Simulation summary

Within PET-OMat-S (machine-learned potential), SnHfO4 (space group Cmmm) is found to have an atomic volume of 13 Å³ per atom.

Within PBEsol on HSE06 bands + SOC, antifluorite Li2Te (space group Fm-3m) is found to have an isotropically averaged electron mobility μ_e at 300 K of 125.0 cm²/Vs, an electron mobility parallel to the applied stress at 300 K of 125.0 cm²/Vs, a mean electron mobility transverse to the applied stress at 300 K of 125.0 cm²/Vs, a μ_p at 300 K (isotropic average) of 48.69 cm²/Vs, a 300 K mobility of holes in the loading direction of 48.69 cm²/Vs and a mean hole mobility transverse to the applied stress at 300 K of 48.69 cm²/Vs.

As measured, K3Sb (P63/mmc) has a band gap of 1.1 eV (hexagonal, n-type photocathode). Within HSE06@PBE, K3Sb (space group P63/mmc) is found to have a calculated min. direct gap of 1.033 eV.

Within DFT (PBEsol), tetragonal CdTl (space group P4/mmm, no. 123) is found to have a polycrystalline transverse sound velocity of 0.698 km/s and a θ_D^el of 80.65 K.

Experiment gives Ga2Pt (Fm-3m) a volume of 17.21 Å³/atom (diffraction). Within PET-MAD-S 1.6 (machine-learned potential), fluorite-type Ga2Pt (space group Fm-3m, no. 225) is found to have an atomic volume of 18 Å³ per atom.

Measurements on CuZn (β, Pm-3m) find a resistivity of 4 μΩ cm (298 K, ordered, approximate, read from composition curve). Within DFT (r2SCAN), hexagonal CuZn (space group P63/mmc, no. 194) is found to have a resistivity ρ at 300 K of 4 micro-ohm cm.

When unstrained Si (4-layer polytype, P63/mmc) is measured, the band gap is 1.2 eV (optical transmission). Within hybrid DFT (HSE06), hexagonal diamond Si (space group P63/mmc) (+2.4% uniaxial strain along [11-20], other dimensions held) is found to have a calculated bandgap of 0.7 eV.

Within SCAN, hexagonal P2Ta (space group P6/mmm, no. 191) is found to have a calculated bandgap of 0.0 eV.

Within WC, hexagonal CW (space group P-6m2, no. 187) is found to have an electronic density of states near the Fermi level (within about 0.2 eV) of 0.146 states/eV per atom, a free-carrier plasma energy averaged over all directions of 3.321 eV, an unscreened plasma energy in the basal plane of 3.363 eV, a c-axis Drude plasma frequency of 3.236 eV, a ⟨ρλ⟩ (orientational average) of 24.71 10⁻¹⁶ Ω m² and a ρλ figure of merit for basal-plane transport of 23.37 10⁻¹⁶ Ω m².

In experiments on LiZnN (F-43m), the formation enthalpy is -137 kJ/mol (powder, high-temperature oxide melt drop solution calorimetry). Within DFT (PBEsol), LiZnN (space group F-43m) is found to have an E_f of -0.4 eV/atom.

Within PET-OMAD-S (machine-learned potential), monoclinic AsMg3Sb (space group C2/m, no. 12) is found to have a bulk modulus K of 48 GPa.

Within DFT (PBEsol), W2BSi (space group P-6m2) (on the lattice of W2CSi) is found to have a ρλ figure of merit for basal-plane transport of 11.12 10⁻¹⁶ Ω m² and a (ρλ)_c of 5.767 10⁻¹⁶ Ω m².

tetragonal AlAsB2P2 (space group I-4m2, no. 119) (+0.5% strain applied along the [001] axis) was studied in WC, where its atomic volume equals 15 Å³ per atom.

Within DFT-LDA, HgPb3F8 (space group Pm-3m) is found to have an alloy formation enthalpy from the Fm-3m parent compounds PbF2 and HgF2 of -4.857 meV atom⁻¹.

hcp Ag (space group P63/mmc, no. 194) (+3% strain applied along the [1-100] axis) was studied in CHGNet 0.3.0 (machine-learned potential), where its elastic strain energy equals 2.514 meV atom⁻¹ and its uniaxial stress (tension positive) equals 1.496 GPa.

In the lab, B6La (Pm-3m) shows a = 4.157 Å (diffraction) and a density of 4.76 g/cm³. Within DFT (PBEsol), cubic B6La (space group Pm-3m, no. 221) is found to have a unit-cell parameter a of 4.130 Å, a ρ of 4.803 g/cm³, an average nearest-neighbor distance of 1.847 Å, a minimum first-shell coordination distance d_min of B of 1.649 Å and a maximum distance from B to its first-shell neighbors of 1.754 Å.